Computed values

Q: What does PBEsol give for ScYN$_2$ [R3m] (using the ScInN$_2$ cell parameters)?
A: The lowest zone-centre optic mode frequency (negative when imaginary) is 99.24 cm^-1, the ε$_∞$ (isotropic average) is 7.034, the direction-averaged n(0) is 2.652 and the birefringence (n$_e$ − n$_o$) is -0.003.

Q: What does PBEsol give for hcp zinc [P6$_3$/mmc] ((0001) in-plane biaxial strain of +1.2%)?
A: The average electron speed at the Fermi level is 12.96 10⁵ m/s, the orientationally averaged unscreened plasma frequency is 9.168 eV, the Drude ħω_p (ab-plane component) is 8.043 eV, the ω$_p$ ∥ c is 11.08 eV, the bulk resistivity × MFP, directional mean is 8.771 10⁻¹⁶ Ω m² and the (ρλ)_ab is 10.54 10⁻¹⁶ Ω m².
In experiments on unstrained Zn (P63/mmc), the plasma energy is 10 eV and the plasma energy is 10.01 eV.

Q: What does PBEsol give for 3C-silicon carbide [F$\bar{4}$3m] (under 3 GPa) (remark: without LO-TO splitting)?
A: The highest optical phonon frequency at Γ is 798 cm^-1.
When SiC (3C (zinc blende), F-43m) at ambient pressure is measured, the highest zone-centre phonon is 797.5 cm⁻¹ (292 K, FTIR reflectance).

Q: What does PW91 give for AlB$_2$N$_3$ [I$\bar{4}$m2]?
A: The C$_{33}$ is 595.0 GPa, the C$_{44}$ is 242.1 GPa, the isotropic Poisson ratio (VRH) is 0.196, the hardness (Vickers, empirical estimate) is 33.56 GPa, the polycrystalline longitudinal elastic wave velocity v$_l$ is 13.16 km/s and the shear sound speed (polycrystalline) is 8.092 km/s.

Task: estimate the GW (G₀W₀@PBE) result for BeZnS$_2$ [P3m1] (+2% strain applied along the [0001] axis).
Answer: computed minimum direct band gap 4.371 eV

Task: estimate the r2SCAN+D4 result for zinc silicon nitride [R3m] (+1.5% (0001) biaxial strain, out-of-plane dimension fixed).
Answer: orientationally averaged effective hole mass (harmonic average) 0.646 m0, energy difference ΔE with respect to the unstrained lattice 6.607 meV per atom and mean biaxial stress (tension positive) 6.860 GPa

Q: What does GW (G₀W₀@PBE) give for wurtzite boron nitride ([1$\bar{1}$00]–[0001] shear strain: +1.5%)?
A: The computed VBM–CBM gap is 6.71 eV.
In the lab, unstrained BN (phase not stated) shows a band gap of 6.4 eV (300 K, indirect).

Task: estimate the PBEsol result for HgZnAs [F-43m].
Answer: computed VBM–CBM gap 0.00 eV

Q: What does MACE-MPA-0 (machine-learned potential) give for AlRh [P3m1]?
A: The average volume per atom is 14.6 Å³ per atom.

Task: estimate the PBEsol result for ordered Ga$_{0.5}$Al$_{0.5}$N [P4/mmm] (under 20 GPa).
Answer: average volume per atom 8.3 Å³ per atom

Q: What does PBE+D3 give for beryllium [P6$_3$/mmc] (under 10 GPa)?
A: The c-axis resistivity scaling figure of merit (ρ$_{0λ}$) is 24.48 10⁻¹⁶ Ω m².

Task: estimate the PBEsol result for NiB [Cmcm] (-2.4% biaxial strain in the (100) plane).
Answer: resistivity ρ at 300 K 9.2 μΩ cm
As measured, unstrained NiB (Cmcm) has a resistivity of 50 μΩ cm (295 K).